Calculated properties

MACE-MPA-0 (machine-learned potential) run on TiPtSiP (space group P4/nmm) finished: volume = 15.0 Å³ per atom
PET-OMat-S+D3(BJ) (machine-learned potential) run on ordered InSe0.5S0.5 (space group R3m) finished: volume = 27.8 Å³ per atom
PBEsol run on ordered Ti0.5Hf0.5O2 (space group Cmmm), -1.6% biaxial strain in the (001) plane finished: volume = 11.2 Å³ per atom
PET-OMat-S (machine-learned potential) run on Mn-Pt-Ni compound MnPtNi6 (space group P4/mmm) finished: volume = 11.7 Å³ per atom
PET-OMAD-S (machine-learned potential) run on LiTiPd2 (space group Fm-3m) finished: volume = 14.1 Å³ per atom
MEAM (force field) run on CsCl-type CoFe, -2.4% biaxial strain in the (001) plane finished: volume = 11.6 Å³ per atom [observed: unstrained CoFe (Pm-3m): volume = 11.66 Å³/atom (diffraction)]
PBEsol run on LaTaN2O (space group Fmmm) finished: volume = 12.9 Å³ per atom
PBE+D3(BJ) run on AuAlTeSe (space group Pmm2), at 6 GPa finished: volume = 21.1 Å³ per atom
PBE run on BaSrTi2O6 (BST50) (space group Fm-3m), +1.5% biaxial strain in the (110) plane finished: volume = 13.0 Å³ per atom
LDA run on In4Al2B2Sb3As5 (space group Amm2) finished: volume = 23.9 Å³ per atom
PBEsol run on NaCl (table salt) finished: volume = 21.9 Å³ per atom [observed: volume = 22.43 Å³/atom (diffraction)]
MACE-MPA-0 (machine-learned potential) run on Hg3ZnSe2TeS (space group Pm), +2% biaxial strain in the (001) plane finished: volume = 30.3 Å³ per atom